Calculated properties

With r2SCAN+rVV10, we obtain for Mn2ZnCa3N4 in P3m1, No. 156 a largest site-resolved magnetic moment of 3.49 Bohr magnetons, a Js of 0.01 T, a modulus of the electron spin polarization P(EF) of 58 % and an energy advantage of parallel spin alignment over the best alternative arrangement of -553 meV per magnetic atom.
In the lab, GaMnCo2 (Fm-3m) shows an ordered moment of 3 μB (L21, for Mn) and a saturation moment per atom of 1 μB (L21 full Heusler, single crystal, SQUID magnetometry). With r²SCAN, we obtain for Heusler GaMnCo2 in Fm-3m, No. 225 a largest site-resolved magnetic moment of 2.95 Bohr magnetons, a Js of 1.12 T, a modulus of the electron spin polarization P(EF) of 20 % and an energy advantage of parallel spin alignment over the best alternative arrangement of 26 meV per magnetic atom.
With r2SCANh, we obtain for NiRbO2 in Pna21, No. 33 a largest site-resolved magnetic moment of 1.83 Bohr magnetons, a Js of 0.00 T and an energy advantage of parallel spin alignment over the best alternative arrangement of -215 meV per magnetic atom.
Calculations on WNiCsCl6 in P-6m2, No. 187 with r2SCAN+U+rVV10 yield a largest site-resolved magnetic moment of 1.81 Bohr magnetons, a Js of 0.00 T and an energy advantage of parallel spin alignment over the best alternative arrangement of -752 meV per magnetic atom.
With r²SCAN, we obtain for Cu2IrO3 in C2/m a largest site-resolved magnetic moment of 0.74 Bohr magnetons, a Js of 0.16 T, a modulus of the electron spin polarization P(EF) of 87 % and an energy advantage of parallel spin alignment over the best alternative arrangement of 17 meV per magnetic atom.
As measured, NiMn2O4 (phase not stated) has a saturation moment per atom of 0.05 μB (4.2 K, cation distribution parameter y = 0.74). Calculations on nickel manganite in Fdd2, No. 43 with r2SCAN+U yield a largest site-resolved magnetic moment of 3.32 Bohr magnetons, a Js of 0.00 T and an energy advantage of parallel spin alignment over the best alternative arrangement of -57.5 meV per magnetic atom.
Calculations on GdNO5H2 in P21, No. 4 with r2SCAN+rVV10 yield a largest site-resolved magnetic moment of 6.89 Bohr magnetons, a Js of 0.00 T and an energy advantage of parallel spin alignment over the best alternative arrangement of -1 meV per magnetic atom.
With r²SCAN, we obtain for MnScP in P4/nmm, No. 129 a largest site-resolved magnetic moment of 3.14 Bohr magnetons, a Js of 0.76 T, a modulus of the electron spin polarization P(EF) of 57 % and an energy advantage of parallel spin alignment over the best alternative arrangement of 11 meV per magnetic atom.
Calculations on D03 AlV3 with r²SCAN yield a largest site-resolved magnetic moment of 1.88 Bohr magnetons, a Js of 0.00 T and an energy advantage of parallel spin alignment over the best alternative arrangement of -270 meV per magnetic atom.
Calculations on OsRbF6 in R-3, No. 148 with r²SCAN yield a largest site-resolved magnetic moment of 1.42 Bohr magnetons, a Js of 0.00 T and an energy advantage of parallel spin alignment over the best alternative arrangement of -1 meV per magnetic atom.
With GGA-PBE, we obtain for ThUP2 in R-3m a largest site-resolved magnetic moment of 1.87 Bohr magnetons, a Js of 0.00 T, a modulus of the electron spin polarization P(EF) of 0.0 % and an energy advantage of parallel spin alignment over the best alternative arrangement of -25 meV per magnetic atom.
With r²SCAN, we obtain for NbZr2C in P63/mmc, No. 194 a largest site-resolved magnetic moment of 0.37 Bohr magnetons and a modulus of the electron spin polarization P(EF) of 0.0 %.
Calculations on CrTlCl3 in Imma, No. 74 with r2SCAN+rVV10 yield a largest site-resolved magnetic moment of 3.50 Bohr magnetons, a Js of 0.39 T, a modulus of the electron spin polarization P(EF) of 100 % and an energy advantage of parallel spin alignment over the best alternative arrangement of 35 meV per magnetic atom.
With r2SCAN+U, we obtain for Mo3VO6 in R3, No. 146 a largest site-resolved magnetic moment of 1.71 Bohr magnetons, a Js of 0.10 T and an energy advantage of parallel spin alignment over the best alternative arrangement of -163 meV per magnetic atom.
As measured, CaFe2As2 (I4/mmm) has an ordered moment of 0.8 μB (for Fe). With r²SCAN, we obtain for Ca122 in I4/mmm, No. 139 a largest site-resolved magnetic moment of 2.80 Bohr magnetons, a Js of 0.00 T, a modulus of the electron spin polarization P(EF) of 0.0 % and an energy advantage of parallel spin alignment over the best alternative arrangement of -140.4 meV per magnetic atom.
Calculations on Fe2Bi2Sr3O9 in Aem2, No. 39 with r2SCAN+U yield a largest site-resolved magnetic moment of 3.77 Bohr magnetons, a Js of 0.00 T and an energy advantage of parallel spin alignment over the best alternative arrangement of -300 meV per magnetic atom.
Calculations on NaNiInF6 in P42nm with r2SCAN+U (remark: the magnetic order is undecided) yield a largest site-resolved magnetic moment of 1.76 Bohr magnetons, a Js of 0.20 T and an energy advantage of parallel spin alignment over the best alternative arrangement of 0.0 meV per magnetic atom.
Calculations on Be3NiHf2 in R-3m, No. 166 with r²SCAN yield a largest site-resolved magnetic moment of 0.18 Bohr magnetons, a Js of 0.10 T, a modulus of the electron spin polarization P(EF) of 29 % and an energy advantage of parallel spin alignment over the best alternative arrangement of 3.1 meV per magnetic atom.
When AuMn (P4/mmm) is measured, the ordered moment is 3.5 μB (distorted CsCl type, for Mn). With GGA-PBE, we obtain for AuMn in P4/mmm, No. 123 a largest site-resolved magnetic moment of 3.92 Bohr magnetons, a Js of 0.00 T, a modulus of the electron spin polarization P(EF) of 0.0 % and an energy advantage of parallel spin alignment over the best alternative arrangement of -121 meV per magnetic atom.
Calculations on PbNiO3 in Pnma with r2SCAN+rVV10 yield a largest site-resolved magnetic moment of 1.53 Bohr magnetons, a Js of 0.00 T, a modulus of the electron spin polarization P(EF) of 0.0 % and an energy advantage of parallel spin alignment over the best alternative arrangement of -90 meV per magnetic atom.
Experiment gives Co (hcp, P63/mmc) a saturation magnetisation of 1.76 T (0 K). Experiment gives Co (phase not stated) an ordered moment of 1.71 μB (for Co, net of 3d and 4s parts, neutron diffraction). Calculations on ε-cobalt in P4132, No. 213 with r²SCAN yield a largest site-resolved magnetic moment of 1.97 Bohr magnetons, a Js of 1.94 T, a modulus of the electron spin polarization P(EF) of 68 % and an energy advantage of parallel spin alignment over the best alternative arrangement of 269 meV per magnetic atom.
With GGA-PBE, we obtain for AuPtEu in Pnma, No. 62 a largest site-resolved magnetic moment of 6.60 Bohr magnetons, a Js of 1.18 T, a modulus of the electron spin polarization P(EF) of 83 % and an energy advantage of parallel spin alignment over the best alternative arrangement of 1 meV per magnetic atom.
Calculations on MnB2O4 in C2/c, No. 15 with r2SCAN+U yield a largest site-resolved magnetic moment of 4.25 Bohr magnetons, a Js of 0.00 T and an energy advantage of parallel spin alignment over the best alternative arrangement of -25.5 meV per magnetic atom.
Calculations on Li2FeH7 in Fmm2 with r²SCAN yield a largest site-resolved magnetic moment of 0.82 Bohr magnetons, a Js of 0.00 T and an energy advantage of parallel spin alignment over the best alternative arrangement of -3 meV per magnetic atom.